DFT results

PET-MAD-S 1.6 (machine-learned potential) gives GaPd3 [No. 221] a bulk modulus of 160 GPa.
vdW-DF3-opt1 predicts that As2Cr [No. 187] has a bulk modulus of 106 GPa.
r2SCAN gives AlCs2F6 [No. 164] (at a pressure of 15 GPa) a bulk modulus of 101 GPa.
HSE06 gives IrV [No. 123] (lattice parameters set to VCu values) a bulk modulus of 444 GPa.
r²SCAN+rVV10 gives CoTeBr [P3m1] (on the lattice of RhTeBr) a bulk modulus of 22 GPa.
PBEsol predicts that Ta2AgCo3Ni2 [Cmmm] has a bulk modulus of 233 GPa.
PET-OMat-S (machine-learned potential) predicts that Co3Ga2Nb4Ni3 [No. 6] has a bulk modulus of 183 GPa.
MACE-MPA-0 (machine-learned potential) predicts that Ni7Pt2 [P-31m] has a bulk modulus of 214 GPa.
BEEF-vdW gives AsBrSr2 [No. 166] a bulk modulus of 27 GPa.
r²SCAN+D3(BJ) predicts that GaSSeTl [No. 156] has a bulk modulus of 27 GPa.
PBEsol predicts that In2Al4As3Bi3 [P3m1] has a bulk modulus of 51 GPa.
PBEsol gives rock-salt CCr a bulk modulus of 267 GPa.
MACE-MPA-0 (machine-learned potential) gives CoCu2Se4Si [No. 31] (remark: not the ground state) a bulk modulus of 62 GPa.
PBEsol predicts that O4PbW [No. 141] has a bulk modulus of 70 GPa. Measurements on O4PbW (I41/a) find a bulk modulus of 64 GPa (single crystal, high-pressure single-crystal X-ray diffraction).
SevenNet-l3i5 (machine-learned potential) gives Ga12W [No. 204] a bulk modulus of 55 GPa.
PET-OMAD-S (machine-learned potential) gives ScTe4Tl2Y [No. 10] a bulk modulus of 36 GPa.
SevenNet-0 (machine-learned potential) gives CCd3N2Ni9 [No. 164] a bulk modulus of 192 GPa.
PBEsol gives AsIn6P4Sb [No. 21] a bulk modulus of 59 GPa.
SevenNet-0 (machine-learned potential) predicts that BaFe2LuO5 [No. 123] has a bulk modulus of 115 GPa.
SevenNet-0 (machine-learned potential) predicts that Fe9Co2Ni [P4/mmm] has a bulk modulus of 206 GPa.
r2SCAN gives F6NbSr [No. 225] a bulk modulus of 54 GPa.
MACE-MPA-0 (machine-learned potential) gives Al2CoPd6 [No. 69] (remark: not the ground state) a bulk modulus of 153 GPa.
PBEsol predicts that AlMnNbNi [No. 216] has a bulk modulus of 205 GPa.
MACE-MPA-0 (machine-learned potential) predicts that Ba2CoO6Ru [No. 225] has a bulk modulus of 118 GPa.
PBEsol predicts that Ag8Ga [No. 139] has a bulk modulus of 116 GPa.
PET-OMat-S (machine-learned potential) gives Mn2Ni3Ge [P63/mmc] a bulk modulus of 134 GPa.
SevenNet-0 (machine-learned potential) predicts that K4AuH3 [Fmmm] has a bulk modulus of 13 GPa.
PBEsol predicts that BaNO2Ta [No. 123] has a bulk modulus of 204 GPa.
r2SCAN gives C6HgN6Ni [No. 225] a bulk modulus of 48 GPa.
PBEsol predicts that Ru2MoCrN4 [P-6m2] has a bulk modulus of 347 GPa.
PBEsol predicts that Cu4Ge3Sr [No. 123] has a bulk modulus of 94 GPa.
HSE06 gives PdAuGa2 [P4/mmm] a bulk modulus of 125 GPa.